[DFT (PBEsol)] Ti2GeSi3 (C2): unit-cell edge length a = 4.820 Å, b-axis length = 8.268 Å, unit-cell parameter c = 4.909 Å, crystal density = 4.922 g/cc, mean nearest-neighbour distance = 2.545 Å, β (conventional cell) = 119.4 degrees
[PBE+D3(BJ)] niobium(IV) chloride (C2/m): average volume per atom = 24.1 A^3/atom; vs measured: volume 24.57 Å³/atom (diffraction)
[DFT (PBE)] Sc3PO7 (R3m), F substitutional on O (4-fold site), doped with 14.3% fluorine: total spin moment m_s of the cell = 1 Bohr magnetons, largest atomic spin magnetic moment = 0.202 Bohr magnetons
[PBE0@PBE] ferroelectric orthorhombic hafnium(IV) oxide (100), film thickness 10.4 Å: valence band maximum below the vacuum level = 8.78 eV
[DFT (PBEsol)] Ga3NAs2 (11-20) (P3m1), film thickness 7.5 Å: valence band maximum below the vacuum level = 5.16 eV
[DFT (LDA)] Sr3Ca5 (I4/mmm): density of states within about 0.4 eV of the Fermi energy = 1.122 states/eV per atom, highest phonon frequency at q = 0 for the cell used in the calculation = 163.9 1/cm, mixing energy relative to Sr and Ca in the Fm-3m structure = 12.02 meV/atom
[RPBE] FeCoB (Ima2), C substitutional on B, doped with 25% carbon: density of states within about 0.4 eV of the Fermi energy = 0.801 states/eV per atom, spin polarization P close to the Fermi level = -36.69 %, total spin moment m_s of the cell = 11.8 Bohr magnetons, largest atomic spin magnetic moment = 2.002 Bohr magnetons
[DFT (LDA)] CdI2-type cobalt(IV) oxide, two-dimensional (2D) nanosheet, 1-layer-thick film: density of states within about 0.2 eV of the Fermi energy = 0.789 states/eV per atom, spin polarization P close to the Fermi level = -62.34 %, largest atomic spin magnetic moment = 0.703 Bohr magnetons
[PET-MAD-S 1.6+D3(BJ) (machine-learned potential)] indium(II) sulfide (R3m), two-dimensional (2D) nanosheet, layer count 4: cleaving energy = 0.33 J/m2
[DFT (PBE)] hexagonal MnCoGe (P63/mmc), (11-20) surface, 8.2 Å film: net magnetization = 1.28 μB per atom
[DFT (PBEsol)] indium(II) selenide (010) (Pnnm), film thickness 22.1 Å: electron work function = 4.30 eV; vs measured: InSe (R3m): work function 4.5 eV ((001) face, XPS secondary-electron cutoff)
[DFT (LDA)] ThCr2Si2-type BaCo2As2: density of states within about 0.2 eV of the Fermi energy = 0.892 states/eV per atom, spin polarization P close to the Fermi level = 15.88 %, largest atomic spin magnetic moment = 0.373 Bohr magnetons
[DFT (PBEsol)] Ni6Al7In2 (R3) (remark: doubtful: it includes the strain energy of another functional's geometry): mixing energy relative to Ni2In3 and Ni2Al3 in the P-3m1 structure = 19.36 meV/atom
[mBJ] Mg2HfSiAs4 (I-4), Al substituting for Si, 1 in 4 (remark: doubtful): total spin moment m_s of the cell = 0.998 Bohr magnetons
[DFT (PBE)] CoFe (11-20) (P-6m2), film thickness 6.2 Å: electron work function = 4.23 eV
[DFT (PBEsol)] Pb2TiNbO6 (P4/mmm), neutral Pb monovacancy, cell size N_atoms = 30 (remark: doubtful: the average over energy may be far from the value at the Fermi level itself, and can even change the other way): density of states within about 0.4 eV of the Fermi energy = 0.136 states/eV per atom
[PET-OMAD-S (machine-learned potential)] α-quartz germanium(IV) oxide (0001) (P3121), film thickness 5.6 Å: surface formation energy = 1.71 J/m2
[PBE0@PBE] AlGa3O6 (Cm): computed VBM–CBM gap = 4.92 eV; vs measured: Al0.5Ga1.5O3 (alloy, monoclinic beta, C2/m): band gap 5.15 eV (film, XPS energy loss onset)
[hybrid DFT (HSE06)] HfZrSiGeO8 (I-4m2) (remark: doubtful: it includes the strain energy of another functional's geometry): mixing energy relative to HfZrSi2O8 and HfZrGe2O8 in the I-4m2 structure = 7.404 meV/atom
[PBEsol+D3] ringwoodite (dimagnesium silicate), neutral O monovacancy, cell size N_atoms = 28: computed width of the largest electronic gap close to E_F = 2.455 eV, computed energy gap between occupied and unoccupied states = 2.455 eV; vs measured: undoped Mg2SiO4 (forsterite, Pnma): band gap 8.7 eV (300 K, normal-incidence specular reflectance)
[DFT (PBE)] GeSiO4 (010) (Cc), film thickness 8.9 Å: mean nearest-neighbour distance = 1.625 Å, distance between the top and bottom atomic planes of the slab = 8.046 Å, minimum nearest-neighbour distance = 1.553 Å
[SevenNet-0 (machine-learned potential)] Pd2GeSi (100) (Pmn21), film thickness 5.2 Å: surface formation energy = 0.81 J/m2
[PBEsol+D3(BJ)] BiSbTe3 (P2/m) (remark: doubtful: it includes the strain energy of another functional's geometry): E_f = -0.14 eV per atom
[DFT (PBE)] CoPt2Al2 (Imm2), (010) surface, 5.6 Å film: density of states within about 0.2 eV of the Fermi energy = 0.828 states/eV per atom